1. ordered Mo₀.₅W₀.₅N (P6̄m2, #187): PET-MAD-S 1.6 (machine-learned potential) heat of formation -0.3 eV per atom
2. ordered Hf₀.₅Ti₀.₅O₂ (P2₁2₁2, #18), V(Hf)⁰, supercell of 24 atoms: DFT (PBE) calculated widest band gap in the vicinity of the Fermi level 2.533 eV, calculated energy gap between occupied and unoccupied states 0.000 eV; vs measured: Hf0.5Ti0.5O2 (orthorhombic, Pbcn): optical gap 3.42 eV (film, annealed, indirect allowed transition, XPS Hf:Ti 0.38:0.62, optical absorption)
3. rutile RuO₂: DFT (PBE) electronic density of states near the Fermi level (within about 0.2 eV) 0.554 states/eV per atom
4. Th2SeS5 (Pm), sheet, 1 layer: r2SCAN+rVV10 (remark: doubtful) E_vac − E_CBM 4.4 eV
5. CoPt₃Ni₂ intermetallic (P4/mmm, #123), (110) slab, 5.7 Å slab: DFT (PBEsol) surface energy σ 2.5 J/m^2
6. AlIn₂NP₂ (Pm, #6): DFT (PBEsol) mixing energy relative to In₃NP₂ and Al₃NP₂ in the Pm structure 27.64 meV/atom
7. CoIr₂ intermetallic (C2/c, #15), (001) slab, 8.6 Å slab: r2SCAN meta-GGA (remark: doubtful) net magnetic moment μ 0.7 μ_B/atom
8. ordered In₀.₇₅Ga₀.₂₅As (Amm2, #38): DFT (PBEsol) mass density 5.531 g/cc, average distance from each atom to its closest neighbor 2.547 angstrom, unit cell dimension a 4.226 angstrom, b 8.467 angstrom, unit cell dimension c 11.98 angstrom, mean As–neighbor distance (4 nearest neighbors) 2.593 angstrom
9. α-Ta₂C, N(C), site fraction 1/9: MACE-MPA-0 (machine-learned potential) substitution energy -0.5 eV
10. GeCr₂SiTe₆ (R3, #146), ultrathin sheet, N = 4 layers: vdW-DF2 net magnetic moment μ 0.6 μ_B/atom
11. MnP-type PtSi, V(Pt)⁰, supercell of 32 atoms: r2SCAN meta-GGA electronic density of states near the Fermi level (within about 0.4 eV) 0.234 states/eV per atom
12. FeCoNi (Imm2), (100) surface, 6.2 Å film: DFT (PBE) average distance from each atom to its closest neighbor 2.398 angstrom, film thickness measured between the outermost atomic centers 4.818 angstrom, minimum interatomic distance 2.338 angstrom
13. AlB2-type ZrB₂, Bᵢ⁰, 24-atom simulation cell, B-rich chemical potentials: PET-MAD-S 1.6 (machine-learned potential) formation energy E_f 5.7 eV
14. zirconium tin platinum selenide (ZrSn₂PtSe₈) (P2/m, #10): r2SCAN+D3(BJ) atomic volume 25 Å³/atom
15. NaLaZrTiO₆ (P2/m, #10): DFT (PBE) (remark: doubtful) electron band mass 0.75 m₀
16. rock-salt TiC(110) slab, 9.2 Å slab: DFT (PBE) E_vac − EF 3.8 eV; vs measured: work function 3.7 eV ((110) face)
17. cubic SrSnO₃: PET-MAD-S 1.6 (machine-learned potential) highest zone-center phonon frequency of the computed cell 819.1 1/cm
18. ordered Mo₀.₅W₀.₅S₂ (C2/m, #12), ultrathin sheet, N = 3 layers: DFT-LDA valence band maximum below the vacuum level 5.5 eV
19. NaPSe₂ (C2/m, #12), V(Se)⁰ (5-fold site), supercell of 32 atoms: DFT (PBEsol) calculated widest band gap in the vicinity of the Fermi level 0.599 eV, calculated energy gap between occupied and unoccupied states 0.116 eV
20. Bi₄P₄Te₃S₃ (P2/m, #10): r2SCAN meta-GGA (remark: doubtful: it includes the strain energy of another functional's geometry) heat of formation 0.2 eV per atom
21. GeSi3 (R3m): DFT (PBE) (remark: doubtful: it includes the strain energy of another functional's geometry) heat of formation 0.0 eV per atom
22. molybdenum sulfide (MoS₂), V(Mo)⁰ in a sheet, supercell of 36 atoms: HSE06 hybrid DFT E_vac − E_CBM 5.5 eV
23. ordered Hf₀.₅Zr₀.₅O₂(010) slab (Pc, #7), 10.5 Å slab: PBE0@PBE calculated bandgap 6.6 eV
24. ordered CdI₁.₅Cl₀.₅ (R3̄m, #166), Cdᵢ⁰, supercell of 24 atoms: r2SCAN+D3(BJ) largest host-atom relaxation distance 0.250 angstrom
25. LaAuO2 (R-3m), (11-20) surface, 3.9 Å film: DFT (PBE) E_vac − E_CBM 2.0 eV
26. HfSiC2 (P3m1), neutral Si vacancy (site 2 of 3), 36-atom cell: DFT (PBE) net magnetic moment of the simulation cell (spin only) 0.012 Bohr magnetons, highest spin moment of any atom 0.001 Bohr magnetons
27. RuCuAl₁₂ intermetallic (Amm2, #38), Ga(Al) (next to 9 Al and 2 Ru), site fraction 1/48: DFT (PBEsol) electronic density of states near the Fermi level (within about 0.4 eV) 0.418 states/eV per atom
28. θ-TaN (P-6m2), (11-20) surface, 10.3 Å film: DFT (PBE) electronic density of states near the Fermi level (within about 0.2 eV) 0.432 states/eV per atom
29. BCT-ZnO: DFT (PBEsol) atomic volume 12 Å³/atom; vs measured: ZnO (P63mc): volume 11.90 Å³/atom (293 K, diffraction)
30. InSbSe3, sheet: LAK (remark: doubtful) valence band maximum below the vacuum level 6.1 eV
31. GeSi2N4 (Cc), neutral Si interstitial, 28-atom cell: HSE06@PBE calculated widest band gap in the vicinity of the Fermi level 2.513 eV, calculated energy gap between occupied and unoccupied states 2.513 eV
32. hafnium tin oxide (HfSnO₄), (010)-cut slab, ~10 Å thick ({110} of the parent tetragonal lattice), outermost O replaced by Se: DFT (PBEsol) E_vac − EF 4.4 eV